{"compound": "S1 Se5 Ti3", "space_group": "P3m1", "method": "PBE+D3(BJ)", "average volume per atom [Å³/atom]": 20.0}
{"compound": "Al3P2As", "space_group": "P3m1", "system": "-0.75% uniaxial strain along [0001]", "method": "DFT-LDA", "average volume per atom [Å³/atom]": 20.7}
{"compound": "cubic perovskite CsCaCl3", "space_group": "Pm-3m", "method": "PET-OMat-S (machine-learned potential)", "average volume per atom [Å³/atom]": 32.7}
{"compound": "B1 baria", "method": "rSCAN", "average volume per atom [Å³/atom]": 21.5}
{"compound": "SiGe5N8", "space_group": "Pm", "method": "GGA-PBE", "average volume per atom [Å³/atom]": 12.3}
{"compound": "Br1 Mo1 Te4", "space_group": "P-1", "system": "under 1 GPa pressure", "method": "MACE-MPA-0+D3(BJ) (machine-learned potential)", "remark": "doubtful", "average volume per atom [Å³/atom]": 27.4}
{"compound": "zinc monoxide", "space_group": "P42/mnm", "method": "WC", "average volume per atom [Å³/atom]": 12.5, "lab value": "ZnO (P63mc): volume 11.90 Å³/atom (293 K, diffraction)"}
{"compound": "Ge2 Ti1 Zr1", "space_group": "Amm2", "system": "uniaxially strained by -0.75% along [100]", "method": "PET-OMat-S (machine-learned potential)", "average volume per atom [Å³/atom]": 17.8}
{"compound": "GeSi2", "space_group": "I-4m2", "system": "-1% uniaxial strain along [001]", "method": "Tersoff (force field)", "average volume per atom [Å³/atom]": 20.8}
{"compound": "Se1 Te1 Zn2", "space_group": "R3m", "system": "-1% equibiaxial strain in (0001)", "method": "PET-MAD-S 1.6 (machine-learned potential)", "average volume per atom [Å³/atom]": 25.2}
{"compound": "Na5MnO5", "space_group": "C2/c", "system": "no spin", "method": "PBE+U", "average volume per atom [Å³/atom]": 13.6}
{"compound": "Se5 Ta1 V1", "space_group": "I4mm", "method": "GGA-PBEsol", "average volume per atom [Å³/atom]": 36.2}
{"compound": "Cu2FeSn", "space_group": "Amm2", "system": "at 6 GPa", "method": "GGA-PBE", "average volume per atom [Å³/atom]": 13.7}
{"compound": "Cd1 Mg1 Se10 Zn8", "space_group": "P3m1", "system": "-1.5% equibiaxial strain in (10-10)", "method": "r²SCAN", "average volume per atom [Å³/atom]": 23.3}
{"compound": "Al2 La1 Lu1 O6", "space_group": "Pmma", "method": "GGA-PBE", "average volume per atom [Å³/atom]": 10.7}
{"compound": "Ag9 Bi1 In1 Sn1", "space_group": "Amm2", "system": "uniaxially strained by +1.5% along [100]", "method": "GGA-PBEsol", "average volume per atom [Å³/atom]": 18.6}
{"compound": "CdZnSnO4", "space_group": "Pmma", "method": "SevenNet-l3i5 (machine-learned potential)", "average volume per atom [Å³/atom]": 13.4}
{"compound": "sodium hydride", "space_group": "Fm-3m", "system": "+1% equibiaxial strain in (001)", "method": "GGA-PBEsol", "average volume per atom [Å³/atom]": 14.0, "lab value": "unstrained NaH (Fm-3m): volume 14.53 Å³/atom (diffraction)"}
{"compound": "Mg1 O3 Zn2", "space_group": "Imm2", "method": "PET-OMAD-S (machine-learned potential)", "average volume per atom [Å³/atom]": 11.8}
{"compound": "Ge2 Pb1 Si1", "space_group": "P3m1", "system": "-1.6% equibiaxial strain in (0001)", "method": "GGA-PBEsol", "average volume per atom [Å³/atom]": 25.8}
{"compound": "rhodium disulphide", "space_group": "Pnnm", "method": "GGA-PBEsol", "average volume per atom [Å³/atom]": 15.8, "lab value": "RhS2 (Pa-3): volume 14.52 Å³/atom (diffraction)"}
{"compound": "HfRhGe", "space_group": "P-62m", "method": "LAK", "average volume per atom [Å³/atom]": 16.9}
{"compound": "O2 Sn1 Zn1", "space_group": "P4mm", "method": "PBE+D3(BJ)", "average volume per atom [Å³/atom]": 16.8}
{"compound": "Be5Zn", "space_group": "P6/mmm", "method": "PET-OMAD-S (machine-learned potential)", "average volume per atom [Å³/atom]": 9.2}